When L10 TiAl (at a pressure of 6 GPa) is calculated with PET-OMat-S (machine-learned potential), the volume is 15 Å³/atom.
When alpha-Pt2Si is calculated with r2SCAN, the volume is 15 Å³/atom. When it is measured, the volume is 15.49 Å³/atom (diffraction).
When KSnP in P63/mmc is calculated with PBEsol, the volume is 31 Å³/atom.
When rock-salt CsF in Fm-3m (-2% biaxial strain in the (001) plane) is calculated with PBEsol, the volume is 26 Å³/atom. Measurements on unstrained CsF (Fm-3m) find a volume of 27.11 Å³/atom (diffraction).
When K2MgCl4 in I4/mmm is calculated with optB88-vdW, the volume is 27 Å³/atom.
We ran CHGNet 0.3.0 (machine-learned potential) on rock-salt HfC in Fm-3m and found that its volume is 13 Å³/atom.
When Cu ((001) biaxial strain, ε = +0.8%) is calculated with PBEsol, the volume is 11 Å³/atom. Experimentally, unstrained Cu (Fm-3m) has a volume of 11.60 Å³/atom (diffraction).
When AlB2-type HfB2 in P6/mmm is calculated with LDA, the volume is 10 Å³/atom. Measurements on it find a volume of 9.90 Å³/atom (diffraction).
When calcite-type AlBO3 in R-3c is calculated with PET-OMAD-S (machine-learned potential), the volume is 8 Å³/atom. Measurements on AlBO3 (R-3c) find a volume of 7.91 Å³/atom (diffraction).
We ran PET-OMAD-S (machine-learned potential) on omeiite (OsAs2) in Pnnm and found that its volume is 17 Å³/atom. Experiment gives OsAs2 (Pnnm) a volume of 16.66 Å³/atom (298 K, diffraction).
When Ga2ScInN4 in P4mm is calculated with PBEsol, the volume is 11 Å³/atom.
We ran PBEsol on AlBP2 in P-4m2 (uniaxial strain ∥ [100]: +2%) and found that its volume is 16 Å³/atom.
We ran PET-OMat-S (machine-learned potential) on CaAl2S4 in I-4 (remark: doubtful: it relaxed to a cell whose proportions differ from the given one's by over 8%) and found that its volume is 24 Å³/atom.
We ran LDA on InSb and found that its volume is 33 Å³/atom. Experiment gives it a volume of 34.12 Å³/atom (diffraction).
We ran r2SCAN on AuCd-type MoIr and found that its volume is 15 Å³/atom. Measurements on it find a volume of 14.64 Å³/atom (diffraction).
We ran LDA on TlSbTe2 in R-3m and found that its volume is 31 Å³/atom. Experiment gives it a volume of 32.93 Å³/atom (diffraction).
When Ga3P2N in I-4m2 is calculated with PBEsol+D3, the volume is 17 Å³/atom.
We ran PBEsol on CaRh2Si2 in I4/mmm and found that its volume is 16 Å³/atom.
When NbAs in I41md (at a pressure of 10 GPa) is calculated with PBEsol, the volume is 16 Å³/atom. In experiments on NbAs (I41md) at ambient pressure, the volume is 17.39 Å³/atom (diffraction).
When HfTaC2 in P-6m2 is calculated with MACE-MPA-0 (machine-learned potential), the volume is 14 Å³/atom.
When hawleyite (CdS) (at a pressure of 4 GPa) is calculated with PBE, the volume is 24 Å³/atom. Experiment gives CdS (F-43m) at ambient pressure a volume of 24.81 Å³/atom (diffraction).
We ran LDA on CuAl3 in I4/mmm and found that its volume is 14 Å³/atom.
When ScAlN2 in P4/mmm (+3.6% uniaxial strain along [110]) is calculated with PET-MAD-S 1.6 (machine-learned potential), the volume is 10 Å³/atom.
We ran PBEsol on In2GaN3 in P-3m1 and found that its volume is 11 Å³/atom.